First-principles data

DFT (LDA) gives NiCo₂FeB₄ (Pm) (pressurized to 8 GPa) (remark: doubtful) a density of states within about 0.2 eV of the Fermi energy of 0.278 states/eV per atom.
DFT (LDA) predicts that Ni₄SiGe₃ (Pm) has a density of states within about 0.2 eV of the Fermi energy of 0.297 states/eV per atom.
DFT (LDA) predicts that Ga₂In₂N₃Sb (P1) has a density of states within about 0.2 eV of the Fermi energy of 0.202 states/eV per atom.
rev-vdW-DF2 predicts that Ga₂Au₂SSe₃ (P3m1) has a density of states within about 0.2 eV of the Fermi energy of 0.348 states/eV per atom.
DFT (LDA) predicts that Ni₃Ru (Pmmn) has a density of states within about 0.2 eV of the Fermi energy of 1.749 states/eV per atom.
DFT (r2SCAN) gives LaPb3 (Pm-3m) (on the lattice of LaSn3) (remark: doubtful) a density of states within about 0.2 eV of the Fermi energy of 0.603 states/eV per atom and an average band velocity magnitude at EF of 5.826 10⁵ m/s.
DFT (r2SCAN) predicts that a nanosheet of SnMoS₂Se₂ has a density of states within about 0.2 eV of the Fermi energy of 0.326 states/eV per atom.
DFT (r2SCAN) predicts that CoAuAs (P6̄2m) (pressurized to 7.5 GPa) has a density of states within about 0.2 eV of the Fermi energy of 0.561 states/eV per atom, an electron spin polarization in an energy window around EF of -27.50 % and a maximum site-projected spin moment of 1.598 μB.
PW91 gives Sn (Cmmm) a density of states within about 0.2 eV of the Fermi energy of 0.540 states/eV per atom and an average band velocity magnitude at EF of 13.69 10⁵ m/s.
DFT (LDA) gives NiSc₆Te₂ (P6̄2m) (uniaxial strain ε = -0.8% along [112̄0]) a density of states within about 0.2 eV of the Fermi energy of 1.212 states/eV per atom, an E_strain of -0.591 meV atom⁻¹ and an applied uniaxial stress (σ > 0 for tension) of -0.246 GPa.
LAK gives NiFe (R-3m) a density of states within about 0.2 eV of the Fermi energy of 0.727 states/eV per atom, an average band velocity magnitude at EF of 4.073 10⁵ m/s, an electron spin polarization in an energy window around EF of -66.83 % and a maximum site-projected spin moment of 2.844 μB. Measurements on NiFe (alloy, Fm-3m) find an ordered moment of 2.6 μB (for Fe, neutron diffuse scattering).
DFT (LDA) predicts that SnCu₂Ni (P6̄m2) has a density of states within about 0.2 eV of the Fermi energy of 0.571 states/eV per atom and an average band velocity magnitude at EF of 5.896 10⁵ m/s.
optB88-vdW predicts that a sheet of Ni2SeTe has a density of states within about 0.2 eV of the Fermi energy of 1.034 states/eV per atom.
PBE+D3(BJ) predicts that SbNbAs₂Cl₂ (P3m1) (with the lattice vectors of SbNbP₂Cl₂) has a density of states within about 0.2 eV of the Fermi energy of 0.664 states/eV per atom.
DFT (LDA) gives a nanosheet of NbS₂ a density of states within about 0.2 eV of the Fermi energy of 0.844 states/eV per atom and an in-plane ⟨Y2D⟩ of 93.73 N/m.
DFT (r2SCAN) gives IrRhO₄ (Cmmm) a density of states within about 0.2 eV of the Fermi energy of 0.495 states/eV per atom.
DFT (r2SCAN) gives ZrPt3Si3Ge (Pm) (at 8 GPa) a density of states within about 0.2 eV of the Fermi energy of 0.372 states/eV per atom.
DFT (r2SCAN) predicts that AlMg (P2/m) (under uniaxial strain of +1% in the [001] direction, other dimensions fixed) has a density of states within about 0.2 eV of the Fermi energy of 0.425 states/eV per atom.
DFT (PBE) gives Al₂NiRu (Fm3̄m) a density of states within about 0.2 eV of the Fermi energy of 0.416 states/eV per atom and an average band velocity magnitude at EF of 4.350 10⁵ m/s.
WC gives Zr₂Hf₃C₅ (C2/m) (uniaxial strain ε = -0.8% along [001]) a density of states within about 0.2 eV of the Fermi energy of 0.144 states/eV per atom.
DFT (PBE) gives Tl₂CO (P3m1) (with the lattice vectors of In₂CO) a density of states within about 0.2 eV of the Fermi energy of 0.197 states/eV per atom and an average band velocity magnitude at EF of 5.001 10⁵ m/s.
DFT (PBE) gives LuAg (Pm-3m) a density of states within about 0.2 eV of the Fermi energy of 0.551 states/eV per atom, an average band velocity magnitude at EF of 6.173 10⁵ m/s, a GH of 31.34 GPa, an E_Hill of 82.36 GPa, a C11 of 103.6 GPa and a C12 of 58.86 GPa.
DFT (PBEsol) gives ZrHf2NbN4 (Cmmm) (+2.4% uniaxial strain along [010], other dimensions held) a density of states within about 0.2 eV of the Fermi energy of 0.370 states/eV per atom, an E_strain of 11.35 meV atom⁻¹ and an applied uniaxial stress (σ > 0 for tension) of 13.41 GPa.
DFT (PBEsol) predicts that ZrHfN₂ (C2/m) (strained +3.6% in shear between [100] and [010]) has a density of states within about 0.2 eV of the Fermi energy of 0.248 states/eV per atom, an E_strain of 6.772 meV atom⁻¹ and a shear component of the stress tensor of 5.222 GPa.
PBEsol+SOC gives Pd (Fm-3m) a density of states within about 0.2 eV of the Fermi energy of 2.171 states/eV per atom and an average band velocity magnitude at EF of 2.747 10⁵ m/s.
DFT (PBEsol) predicts that MoTaHfSi₆ (P2) (under biaxial strain of +3.6% in the (100) plane) has a density of states within about 0.2 eV of the Fermi energy of 0.327 states/eV per atom, an E_strain of 48.58 meV atom⁻¹ and a ⟨σ∥⟩ (tension positive) of 13.84 GPa.
DFT (PBEsol) predicts that CuPr₂O₄ (I4/mmm) (uniaxial strain ε = -1% along [100]) (remark: doubtful: the cells may be in different spin or electronic states, so their differences needn't come from the stated change) has a density of states within about 0.2 eV of the Fermi energy of 1.769 states/eV per atom.
SCAN gives SnCdSTe (R3m) (remark: doubtful) a density of states within about 0.2 eV of the Fermi energy of 0.056 states/eV per atom.
DFT (PBE) gives Zn₂CaSb₂ (P3̄m1) a density of states within about 0.2 eV of the Fermi energy of 0.032 states/eV per atom.
optB88-vdW predicts that MoTa₂ (P3̄m1) (with the lattice vectors of W₂Mo) has a density of states within about 0.2 eV of the Fermi energy of 0.837 states/eV per atom and an average band velocity magnitude at EF of 4.984 10⁵ m/s.
DFT (PBEsol) gives NiSi2 (Fm-3m) a density of states within about 0.2 eV of the Fermi energy of 0.305 states/eV per atom and an average band velocity magnitude at EF of 6.802 10⁵ m/s.
AM05 gives Al (Fm-3m) a density of states within about 0.2 eV of the Fermi energy of 0.399 states/eV per atom and an average band velocity magnitude at EF of 14.44 10⁵ m/s.